crystal & symmetry & case & functional & remark & ionization potential [eV] & experiment \\
\hline
PbSnSTe & R3m & (11-20) face, 8.6 Å thin film & DFT (PBEsol) & - & 4.5 & - \\
B2CSe & R3m & freestanding sheet, thickness of 2 layers & HSE06@PBE & doubtful & 4.2 & - \\
zinc selenide & - & (110) face, 10.0 Å thin film & DFT (PBE) & - & 5.7 & ionisation energy = 6.82 eV ((110) face) \\
Ga2Al3PAs4 & I-4m2 & (100) surface, 6.0 Å film & DFT (PBEsol) & - & 5.2 & - \\